First-principles data

formula; symmetry; method; remark; result; lab value
Y3Sb2Te; #164; PET-OMat-S (machine-learned potential); -; "shear modulus (Hill average) 31.84 GPa; Young's modulus (Hill average) 81.15 GPa; elastic constant C11 101.5 GPa; elastic constant C12 32.77 GPa; elastic constant C13 46.66 GPa; elastic constant C33 84.76 GPa"; -
ZnPd2Cu; #225; LDA; -; volume 13 Å³/atom; -
Sc3ZnAlIn; #139; r²SCAN; -; volume 20 Å³/atom; -
Rb2TaSI5; #107; HSE06; -; calculated band gap 1.8 eV; -
carborundum (SiC); #136; rSCAN; -; volume 11 Å³/atom; SiC (R3m): volume 10.35 Å³/atom (diffraction)
Sr2Cd4AlInSi2; #5; PET-MAD-S 1.6 (machine-learned potential); -; energy of formation -0.3 eV/atom; -
Zn8AgAu; P2/m; PBEsol; -; lowest optical phonon at the zone centre (negative if imaginary) 40.51 cm⁻¹; -
Ca2CdZnSe4; #38; PET-MAD-S 1.6 (machine-learned potential); -; volume 30 Å³/atom; -
BaLiSi; #194; PBEsol; -; bulk modulus 29 GPa; -
Ba2AuAl7; #115; AM05; -; calculated band gap 0.0 eV; -
Be3Mg2CdSe6; #5; PBEsol; -; bulk modulus 62 GPa; -
CdGa2SnAs4; #121; LDA; -; lowest optical phonon at the zone centre (negative if imaginary) 58.24 cm⁻¹; -
SrNbO3; I4/mcm; AM05; doubtful: it includes the strain energy of another functional's geometry; energy of formation -2.8 eV/atom; -
CaTiCu2Ge; I-4m2; optPBE-vdW; -; density of states within about 0.2 eV of the Fermi level 0.523 states/eV per atom; -
Zr2GeN; #194; SevenNet-l3i5 (machine-learned potential); -; bulk modulus 182 GPa; -
α-diplatinum silicide; -; r²SCAN; -; "density of states within about 0.2 eV of the Fermi level 0.236 states/eV per atom; mean Fermi velocity 11.14 10⁵ m/s"; -